- alpha-As₂Te₃ (C2/m, No. 12), +1% (001) biaxial strain: r2SCAN+D3(BJ) (remark: without LO-TO splitting) highest phonon wavenumber at q = 0 (without LO–TO splitting) 203 cm-1 [measured: unstrained As2Te3 (alpha, monoclinic, C2/m): highest zone-centre phonon = 200 cm⁻¹ (powder, 300 K, Raman spectroscopy)]
- tetragonal Pd₂HfMg (P4/mmm, No. 123): MACE-MPA-0 (machine-learned potential) G_H 31.93 GPa, E_VRH 84.26 GPa, second-order elastic constant C11 107.6 GPa, second-order elastic constant C12 70.77 GPa, second-order elastic constant C13 65.62 GPa, second-order elastic constant C33 87.51 GPa
- monoclinic BiLaRb₂Te₄ (P2/m, No. 10): r²SCAN volume 40 Å^3/atom
- Sc2HfAlN (P4/mmm): DFT-LDA calculated E_gap 0.0 eV
- MoPt5 (Cmmm): r²SCAN volumetric mass density 19.43 g cm⁻³, average nearest-neighbor distance 2.731 Å, lattice parameter a 3.902 Å, lattice constant b 11.87 Å, c 3.953 Å, average distance from the Mo site to its 12 nearest neighbors 2.755 Å
- ZrTiGe (P-62m): optB88-vdW E_form -0.7 eV atom⁻¹
- Al3BN2P2 (P-4m2): vdW-DF-C09 volume 13 Å^3/atom
- orthorhombic CuTi (Pmma, No. 51): DFT-LDA (remark: doubtful: it relaxed to a cell whose proportions differ from the given one's by over 8%) lowest optical phonon frequency at Γ (imaginary shown as negative) 105.4 cm-1
- rhombohedral GaIn₂P₃ (R3, No. 146): SCAN (remark: doubtful: it includes the strain energy of another functional's geometry) E_form -0.3 eV atom⁻¹
- hexagonal Sc₂GeO (P6₃/mmc, No. 194): MACE-MPA-0 (machine-learned potential) second-order elastic constant C44 55.69 GPa, VRH Poisson's ratio 0.305, v_L (polycrystal) 6.342 km/s, transverse sound velocity v_t of the polycrystalline aggregate 3.358 km/s, θ_D^el 448.5 K
- monoclinic Cs₂TeBr₃Cl₃ (Cm, No. 8): HSE12 lowest optical phonon frequency at Γ (imaginary shown as negative) 18.23 cm-1
- tetragonal AlScN₂ (P4/mmm, No. 123), +0.8% (001) biaxial strain: PET-MAD-S 1.6 (machine-learned potential) lowest optical phonon frequency at Γ (imaginary shown as negative) 151.6 cm-1
- rhombohedral InS (R3̄m, No. 166): PBEsol+D3(BJ) (remark: doubtful: it includes the strain energy of another functional's geometry) relative energy vs. the Pnnm polymorph 40.57 meV/atom
- rhombohedral GaIn₃PSb₃ (R3m, No. 160), under an applied pressure of 1.5 GPa: PET-OMat-S (machine-learned potential) (remark: without LO-TO splitting) highest phonon wavenumber at q = 0 (without LO–TO splitting) 295 cm-1
- tetragonal B₂PAs (P4̄m2, No. 115), under an applied pressure of 16 GPa: DFT-LDA (remark: doubtful) average ε_∞ 9.425, static refractive index n(0) averaged over directions 3.070
- rhombohedral In₅N₂P₂As (R3m, No. 160), (0001) in-plane biaxial strain of +2.4%, no out-of-plane cell relaxation: PET-MAD-S 1.6 (machine-learned potential) (remark: without LO-TO splitting) highest phonon wavenumber at q = 0 (without LO–TO splitting) 525 cm-1